Computed values

At the HISS level, Co3Ga6Ni2Rh (I4/mmm) (on the lattice of RhCo3Ni2Al6) shows a theoretical band gap of 0.00 eV.
According to SCAN0, C8H4N2 (P21/c) has a theoretical band gap of 5.21 eV.
At the DFT (PBEsol) level, ordered MnGa0.2Al0.8 (P4/mmm) shows a theoretical band gap of 0.00 eV.
At the SCAN0 level, C2H8ClN5O (P-1) (-4.5% uniaxial strain along [001], other dimensions held) shows a theoretical band gap of 6.70 eV.
According to hybrid DFT (HSE06), Ag2GeHgSe4 (Pmn21) (on the lattice of Ag2HgSnSe4) has a theoretical band gap of 0.52 eV.
At the CAM-B3LYP level, Al7PSb6 (I-4m2) (remark: doubtful: the k-mesh, or the interpolation on it, may be too coarse) shows a theoretical band gap of 5.98 eV.
According to HISS, Ge4Hf2Ni4Si (Immm) has a theoretical band gap of 0.00 eV.
At the PBEsol+DMFT level, Fe2Mn4Ni3Pt (P4mm) shows a theoretical band gap of 0.00 eV.
According to r2SCAN+rVV10, Bi7SbS12 (Pm) has a theoretical band gap of 1.52 eV.
According to hybrid DFT (HSE06), La2Zr2S7 (Fd-3m) has a theoretical band gap of 2.31 eV.
According to hybrid DFT (HSE06), Be2CuScTe4 (Aem2) has a theoretical band gap of 1.90 eV.
At the evGW0@r2SCAN level, rock salt yttrium mononitride (Fm-3m) (-1% biaxial strain in the (111) plane) shows a theoretical band gap of 0.83 eV. When unstrained YN (Fm-3m) is measured, the band gap is 1.5 eV.
According to DFT (PBEsol), In3BNAs3 (R3m) has a theoretical band gap of 0.00 eV.
According to rVV10, ordered PtSe1.2Te0.8 (P-3m1) has a theoretical band gap of 0.00 eV.
At the HSE06@PBE level, Al8As3PSb4 (C2) (+0.75% uniaxial strain along [010]) shows a theoretical band gap of 1.80 eV.
At the BEEF-vdW level, AsGe2HgP3Zn (P1) shows a theoretical band gap of 0.56 eV.
According to hybrid DFT (HSE06), Ag3AlPd4 (I4/mmm) (on the lattice of Pd4Zn3Al) has a theoretical band gap of 0.00 eV.
According to ωB97X, Br5Cs2OTa (I4mm) (at 6 GPa) has a theoretical band gap of 7.41 eV.
According to hybrid DFT (HSE06), AlYZn (P63/mmc) (-3.6% biaxial strain in the (0001) plane) has a theoretical band gap of 0.00 eV.
At the DFT (LDA) level, CuNbO3 (R-3) shows a theoretical band gap of 1.07 eV. In experiments on CuNbO3 (C2/m), the band gap is 1.89 eV (powder, diffuse reflectance).
At the hybrid DFT (HSE06) level, NbIrSi (F-43m) (on the lattice of NbIrGe) shows a theoretical band gap of 1.19 eV.
According to hybrid DFT (HSE06), fergusonite yttrium orthoniobate (+1.12% shear strain between [100] and [010]) has a theoretical band gap of 5.28 eV. Experiment gives unstrained YNbO4 (monoclinic fergusonite, C2/c) a band gap of 4.55 eV (powder, UV-vis diffuse reflectance).
According to hybrid DFT (HSE06), AgIn2LiSe4 (I-4) (+2% biaxial strain in the (100) plane) has a theoretical band gap of 1.69 eV.
At the r2SCAN0 level, Al2BN4Sc (P2/m) shows a theoretical band gap of 3.74 eV.